Simulation summary

Crystal, Symmetry, System, Theory, Remark, Result, measured
tetragonal IrMn₇, I4/mmm, -, GGA-PBEsol, doubtful, density of states within about 0.2 eV of the Fermi energy 1.123 states/eV per atom; electron spin polarization in an energy window around EF -3.25 %; isotropic shear modulus μ (Hill approximation) 136.3 GPa; E_VRH 331.9 GPa; elastic constant C11 289.9 GPa; elastic constant C12 139.4 GPa, -
Hf2Ni2GaSb, I-42d, -, HSE, -, V/N 17.7 A^3/atom, -
cubic LuNa₃O₃, Pm-3m, -, r²SCAN, -, calculated direct band gap 1.950 eV, -
rhombohedral AgOSY, R-3m, -, GGA-PBEsol, without LO-TO splitting, ω_max(Γ) 478 1/cm, -
trigonal Te, P3₁21, at 1 GPa, r²SCAN, -, calculated direct band gap 0.307 eV, "Te (hexagonal, P3121) at ambient pressure: band gap = 0.34 eV"
Sr2AgGa3, P-6m2, -, MS-PBEl, -, density of states within about 0.2 eV of the Fermi energy 0.721 states/eV per atom, -
tetragonal CoGeTa, P4/nmm, "+1.5% [001] uniaxial strain, lateral dimensions fixed", r²SCAN-L, -, calculated band gap Eg 0.00 eV, -
monoclinic Cu₁₀PtRh, C2/m, -, optB88-vdW, -, density of states within about 0.4 eV of the Fermi energy 0.419 states/eV per atom, -
monoclinic ordered IrSi₀.₅Ge₁.₅, Pm, -, PET-OMat-S (machine-learned potential), -, isotropic shear modulus μ (Hill approximation) 59.45 GPa; E_VRH 156.2 GPa; highest zone-center phonon frequency of the computed cell 394.8 1/cm; mixing energy relative to IrGe₂ and IrSi₂ in the Pnnm structure 0.399 meV/atom; Voigt-Reuss-Hill Poisson ratio ν_VRH 0.313; longitudinal acoustic velocity (polycrystalline average) 4.628 km/s, -
orthorhombic F₈MgSrZn₂, Cmmm, -, GGA-PBEsol, -, isotropic shear modulus μ (Hill approximation) 30.68 GPa; E_VRH 82.62 GPa; Voigt-Reuss-Hill Poisson ratio ν_VRH 0.347; longitudinal acoustic velocity (polycrystalline average) 5.589 km/s; transverse acoustic velocity vT in polycrystalline form 2.708 km/s, -
orthorhombic ordered Sn₀.₅Si₀.₅O₂, Pmmm, -, rigid-ion Morse (force field), -, V/N 10.2 A^3/atom, -
Al4SiC4, P63mc, -1.5% biaxial strain in the (0001) plane, GGA-PBEsol, -, lowest ω_opt(Γ) (< 0 if imaginary) 80.05 1/cm, -
tetragonal O₂TeY₂, I4/mmm, -, DFT-LDA, -, calculated band gap Eg 1.02 eV, -
Ta2V3Mo, R-3m, -, r²SCAN, -, V/N 15.4 A^3/atom, -
trigonal Sc₃SeTe₂, P-3m1, -, HSE, -, bulk modulus B0 73 GPa, -
tetragonal AuBa₂O₄Sc, P4/mmm, -, GGA-PBEsol, -, formation energy -2.62 eV/atom, -
rhombohedral AlInS₃, R3c, "-4.5% [0001] uniaxial strain, lateral dimensions fixed", GGA-PBEsol, -, strain energy 17.43 meV/atom; uniaxial stress (tension positive) -6.572 GPa, -
monoclinic GaS₆Sb₂Sc, Pm, -, GGA-PBEsol, -, harmonic average of the effective mass of holes over crystal directions 0.519 mₑ; isotropic shear modulus μ (Hill approximation) 16.31 GPa; E_VRH 41.43 GPa; Voigt-Reuss-Hill Poisson ratio ν_VRH 0.270; longitudinal acoustic velocity (polycrystalline average) 3.668 km/s, -
B19 PtV, -, -, r²SCAN, -, mean Fermi velocity ⟨vF⟩ 3.356 10⁵ m/s, -
orthorhombic F₄LaLu₃Te₄, Imm2, -, GGA-PBEsol, -, effective mass of electrons 0.24 mₑ, -
orthorhombic HfN₄TaTi₂, Cmmm, -, PBEsol+DMFT, -, highest long-lived on-site d-electron moment in the paramagnetic (PM) phase 0.143 μ_B; maximum equal-time d-shell moment 1.464 μ_B; ratio of the quasiparticle effective mass to the band mass 1.168, -
rhombohedral Cd₂Mg₃SSe₄, R3m, -, r²SCAN, -, lowest ω_opt(Γ) (< 0 if imaginary) 27.90 1/cm, -
Al3P2As, C222, -, GFN1-xTB (tight binding), -, lowest ω_opt(Γ) (< 0 if imaginary) 84.28 1/cm, -
tetragonal Al₃As₂P, I-4m2, -, PET-MAD-S 1.6 (machine-learned potential), -, lowest ω_opt(Γ) (< 0 if imaginary) 97.35 1/cm, -
trigonal Bi₂CaMg₂, P-3m1, (0001) plane strained biaxially by +0.75%, GGA-PBEsol, without LO-TO splitting, ω_max(Γ) 231 1/cm, -
orthorhombic AgC₂N₃, Pnma, -, r²SCAN, -, V/N 14.7 A^3/atom, volume = 14.53 Å³/atom (diffraction)
GeSn2Se2Te, P3m1, -, BEEF-vdW, -, formation energy -0.33 eV/atom, -
CuInSe2, P-4m2, -3% biaxial strain in the (001) plane, r²SCAN, doubtful: the gap is so narrow that the bands may be crossed or inverted, calculated band gap Eg 0.03 eV, "unstrained CuInSe2 (chalcopyrite, I-42d): band gap = 1.02 eV (300 K)"
tetragonal InLaSc₂, P4/mmm, -, HSE, -, V/N 27.0 A^3/atom, -
trigonal ordered Sc₀.₂₅Al₀.₇₅N, P3m1, -, r²SCAN, -, V/N 11.4 A^3/atom, -
trigonal Cu₂NaSe₂Tl, P-3m1, with the lattice vectors of KNaCu₂Se₂, r²SCAN, -, mean nearest-neighbour distance 2.663 Å; average of the 12 shortest interatomic distances from the Tl site 3.376 Å, -
monoclinic AuCsTe₃, C2/c, -, r²SCAN, doubtful, "relative permittivity εr (electronic contribution, averaged over directions) 8.802; static refractive index n(0) averaged over directions 2.967", -